First-principles data

Ba3Sr4O7 in Immm
functional: r²SCANh
volume per atom: 18.9 Å3/atom

titanium(IV) bromide in P21/c
functional: r²SCAN+rVV10
volume per atom: 34.0 Å3/atom
observed: TiBr4 (Pa-3): volume 35.67 Å³/atom (diffraction)

NaInTe2 in Ibam
functional: DFT (r2SCAN)
volume per atom: 32.2 Å3/atom
observed: NaInTe2 (I4/mcm): volume 31.53 Å³/atom (diffraction)

Sr3MgZr4(AsO4)8 in Cm, spin-paired calculation
functional: r²SCANh
volume per atom: 14.5 Å3/atom